## TiVO4 (space group P-421m)
r2SCAN+U results
remark: without LO-TO splitting
top zone-centre optical mode: 814 cm⁻¹

## BaTeO3 (space group R3c)
r²SCAN results
remark: without LO-TO splitting
top zone-centre optical mode: 734 cm⁻¹
expt.: BaTeO3 (P21/m): highest zone-centre phonon = 750 cm⁻¹ (infrared absorption)

## InGeP (space group Pmn2₁, #31)
r2SCAN+rVV10 results
remark: without LO-TO splitting
top zone-centre optical mode: 363 cm⁻¹

## BiMgSiS₄ (space group P4/nnc, #126)
r²SCAN results
remark: without LO-TO splitting
top zone-centre optical mode: 551 cm⁻¹

## Li₂ZrWN₄ (space group Pc, #7)
r²SCAN results
remark: without LO-TO splitting
top zone-centre optical mode: 907 cm⁻¹

## HfP2O7 (space group P21/c)
r²SCAN results
remark: without LO-TO splitting
top zone-centre optical mode: 1277 cm⁻¹

## InGe₂P (space group Cm, #8)
r2SCAN+rVV10 results
remark: without LO-TO splitting
top zone-centre optical mode: 373 cm⁻¹

## BaRe₂O₈ (space group I4̄, #82)
r²SCAN results
remark: without LO-TO splitting
top zone-centre optical mode: 1005 cm⁻¹